DFT results

Compound & Space group & System & Method & Remark & Result & experiment \\
\hline
cubic double perovskite Ba2ZnWO6 & - & +3.6% biaxial strain in the (110) plane & r2SCAN+SOC & - & energy relative to the unstrained cell 26.55 meV/atom; mean in-plane stress, positive in tension 8.321 GPa & - \\
AuCu2PSe4 & I-42m & on the lattice of AgCu2PSe4 & PET-MAD-S 1.6+D3(BJ) (machine-learned potential) & without LO-TO splitting & top optical phonon 352 cm⁻¹ & - \\
rhombohedral CsBrF6 & No. 166 & - & PBEsol & without LO-TO splitting & top optical phonon 554 cm⁻¹ & CsBrF6 (R-3): highest zone-centre phonon = 562 cm⁻¹ (powder, Raman) \\
Sc2Ni2Si & Immm & -1.5% biaxial strain in the (001) plane & LDA & - & volume 14.3 Å³ per atom & - \\
trigonal InGaSeTe & No. 156 & -1.5% biaxial strain in the (0001) plane & optB88-vdW & - & computed smallest direct gap 0.179 eV & - \\
tetragonal intermetallic Ca2AuPd & No. 123 & - & PBEsol & - & elastic constant C13 45.80 GPa; elastic constant C33 91.29 GPa; elastic constant C44 30.61 GPa; Poisson's ratio (Hill average) 0.306; longitudinal speed of sound in a polycrystal 3.625 km/s; transverse speed of sound in a polycrystal 1.915 km/s & - \\
cubic intermetallic ZnSc2Au & No. 225 & - & r²SCAN & - & computed band gap 0.00 eV & - \\
monoclinic calcium sulfide CaS2 & No. 15 & - & MACE-MPA-0 (machine-learned potential) & without LO-TO splitting & top optical phonon 384 cm⁻¹ & - \\
trigonal calcium magnesium arsenide CaMg5As4 & No. 164 & - & r²SCAN & - & lowest optical phonon at the zone centre (negative if imaginary) 62.81 cm⁻¹ & - \\
monoclinic Mg6TeS5 & No. 8 & - & r²SCAN & - & mean electron mass 0.27 electron masses & - \\
orthorhombic cesium bismuth fluoride CsBi2F7 & No. 65 & at 5 GPa & r2SCAN0 & - & computed band gap 5.92 eV & - \\
monoclinic barium tin oxide Ba2Sn3O8 & No. 12 & - & PBEsol+D3 & - & lowest optical phonon at the zone centre (negative if imaginary) 91.81 cm⁻¹ & - \\